At the DFT (r2SCAN) level, Ba3ZnMn2O6 in C2, monoclinic shows a largest altermagnetic band splitting of 0.14 eV, an avg. altermagnetic splitting ΔE_avg of 0.051 eV and an energy by which the lowest altermagnetic ordering is favored over its best non-AM competitor of 5.6 meV per magnetic atom.
According to DFT (r2SCAN), Sr3Fe2RuO8 in P4/mmm, tetragonal has an enthalpy of formation of -2.2 eV per atom.
Experimentally, LiBr (NaCl structure, Fm-3m) has a Young's modulus of 37.67 GPa (polycrystal, 298 K, Voigt-Reuss-Hill average of single-crystal constants, from single-crystal elastic constants). Experimentally, LiBr (rock salt, Fm-3m) has a shear modulus of 14.7 GPa (300 K, Hill average of single-crystal elastic constants, ultrasonic pulse). According to DFT (r2SCAN), lithium bromide in P63/mmc, hexagonal has a shear modulus G of 16.6 GPa and an elastic modulus of 42 GPa.
According to DFT (r2SCAN), LuYS3 in Pnma, orthorhombic has a magnetic moment per atom of 0.0 μB per atom.
At the DFT (r2SCAN) level, Ti3Ta6C7Br2 in P3m1, trigonal shows a magnetic moment per atom of 0.0 μB per atom.
At the DFT (r2SCAN) level, Hf2Fe3Si in P63/mmc, hexagonal shows a maximum local magnetic moment of 2.09 Bohr magnetons, a magnetization of 0.61 T, a magnitude of the spin polarisation P at the Fermi energy of 15 % and an energetic preference for ferromagnetism over the lowest-lying alternative ordering of 10 meV per magnetic atom.
According to hybrid DFT (HSE06), Ba2PdUO6 in I4/m, tetragonal has a computed band gap Eg of 2.7 eV.
According to DFT (r2SCAN), RbMnCrS2 in I-4m2, tetragonal has a maximum local magnetic moment of 4.40 Bohr magnetons and a magnetization of 0.95 T.
According to DFT (r2SCAN), Pb2AlO2(AsO4) in Pmn21, orthorhombic has an enthalpy of formation of -1.8 eV per atom.
At the r2SCAN+rVV10 level, chalcopyrite manganese silicon diphosphide shows a maximum local magnetic moment of 3.91 Bohr magnetons, a magnetization of 0.00 T and an energetic preference for ferromagnetism over the lowest-lying alternative ordering of -212 meV per magnetic atom.
According to DFT (PBE), CaCd2Sb2 in P-3m1, trigonal has an enthalpy of formation of -0.5 eV per atom.
According to harmonic phonons (r2SCAN+U, with PBE+U's Born charges), ZrVF6 in Fm-3m has a lowest q = 0 optical phonon wavenumber at the r2SCAN+U level (negative for an unstable mode) of 4 cm⁻¹, a r2SCAN+U wavenumber of the highest optical mode at Γ excluding the non-analytical term of 632 cm⁻¹, a minimum phonon frequency over cell-doubling q-points calculated with r2SCAN+U (negative values indicate imaginary modes) of 8 cm⁻¹, a r2SCAN+U most negative phonon frequency (0 if no imaginary modes) of 0 cm⁻¹, a phonon ω_max (r2SCAN+U) of 645 cm⁻¹ and a r²SCAN+U mean phonon frequency ⟨ω⟩ of 274 cm⁻¹.
According to DFT (r2SCAN), Sr3NiO5 in I4/mcm, tetragonal has a density ρ of 5.10 g/cm3, an energy above the convex hull of competing phases of 131 meV atom⁻¹, an atomisation energy per atom of 4.97 eV per atom and a DOS at the Fermi level of 0.69 per eV per atom.
At the a test of r2SCAN+U's magnetic order (no splitting calculated) level, Fe3SbO4(AsO4)2 in P1, triclinic shows an average altermagnetic spin splitting (HSE06) of 0.000 eV.
According to DFT (r2SCAN), YZn2 in P6/mmm, hexagonal has a bulk elastic modulus of 75 GPa.
At the r2SCAN+rVV10 level, Na2MoTcO6 in P21/c, monoclinic shows an atomic volume of 11 Å3/atom.
According to DFT (PBE), Ti2TaB6 in R-3m, rhombohedral has an enthalpy of formation of -1.0 eV per atom.
At the DFT (PBE) level, Ba3UO6 in R-3 shows an atomic volume of 20 Å3/atom.
At the r2SCAN+D4 level, PHSF2 in P21/c, monoclinic shows a lattice energy of 45.7 kJ mol⁻¹.
When VBO3 (R-3c) is measured, the volume is 8.64 Å³/atom (diffraction). According to DFT (PBE), vanadium(III) borate in P6322, hexagonal has an atomic volume of 9 Å3/atom.
According to DFT (r2SCAN), GdTaGe in P4/nmm, tetragonal has a computed band gap Eg of 0.0 eV.
At the DFT (r2SCAN) level, copper(I) ferrite in Pna21, orthorhombic shows a largest altermagnetic band splitting of 0.10 eV, an avg. altermagnetic splitting ΔE_avg of 0.016 eV and an energy by which the lowest altermagnetic ordering is favored over its best non-AM competitor of 282.3 meV per magnetic atom.
According to a learned potential (on structures that it relaxed and DFT didn't), K3ScV2O8 in P-3m1, trigonal (ion: K, by: vacancy, directions: 3) has an activation energy for potassium migration in all three dimensions by the vacancy mechanism, from a machine-learned interatomic potential of 3.01 eV.
According to DFT (r2SCAN), SrBe2Sb2 in P-3m1, trigonal has a magnetic moment per atom of 0.0 μB per atom.